Calculated properties

Calculations on Cd3 Mg1 O1 in Pm$\bar{3}$m with DFT-HSE06 yield a volume of 20.3 Å³/atom.

With DFT-r2SCAN, we obtain for Na2 Nb1 O4 Tl1 in I$\bar{4}$2m an energy of formation of -2.20 eV/atom.

With EAM (force field), we obtain for TaWMo2Co12 in P-6m2 (-2% biaxial strain in the (0001) plane) a volume of 11.8 Å³/atom.

Calculations on C2 N2 S3 in Pnma with MN15-L yield a calculated band gap of 3.26 eV.

With SevenNet-l3i5 (machine-learned potential), we obtain for BaSr3Au4Pb4 in C2/m a lowest optical phonon at the zone centre (negative if imaginary) of 26.75 cm⁻¹.

Calculations on cubic pyrochlore Ca$_{2}$Ta$_{2}$O$_{7}$ (+1% uniaxial strain along [110], other dimensions held) with DFT-r2SCAN yield a mean electron mass of 0.71 m_e.

Calculations on CaCrRh2 in P4/mmm (at 6 GPa) with DFT-r2SCAN yield a volume of 15.7 Å³/atom.

Calculations on C$_{14}$H$_{14}$Cl$_{2}$N$_{2}$O$_{4}$Pt in C2/c with HSE06+D3 yield a shortest distance from N to its first shell of neighbours of 1.341 Å and a longest distance from N to its first shell of neighbours of 1.342 Å.

Experiment gives H8 O12 P2 Zn3 (Pnma) a volume of 9.72 Å³/atom (diffraction). Calculations on H8 O12 P2 Zn3 in P2$_{1}$/c with r²SCAN+rVV10 yield a volume of 8.5 Å³/atom.

With DFT-PBEsol, we obtain for O7 Si2 Y2 in P2$_{1}$/m (-1% biaxial strain in the (001) plane) (remark: doubtful) a hole mass (harmonic mean over directions) of 4.211 m_e.

Calculations on Zr2FeGaC in P4/mmm with optB86b-vdW (remark: not the ground state) yield a net moment of 0.37 μB/atom.

With optPBE-vdW, we obtain for TiMo2Pt2Al4 in C222 (at 4 GPa) a calculated band gap of 0.00 eV.

Calculations on Re3 Ta1 Ti1 in Fmm2 (-3.6% biaxial strain in the (001) plane) with DFT-r2SCAN yield a volume of 14.8 Å³/atom.

Calculations on Ni2In-type CaH$_{2}$ in P6$_{3}$/mmc (started as Cmcm) with B3PW91 yield a calculated band gap of 2.05 eV.

With DFT-HSE06, we obtain for Ag2 Ba1 S2 Se1 Si1 Te1 in P1 a calculated smallest direct gap of 1.405 eV.

With DFT-r2SCAN, we obtain for Au3 Ni5 in Cmmm a volume of 13.2 Å³/atom.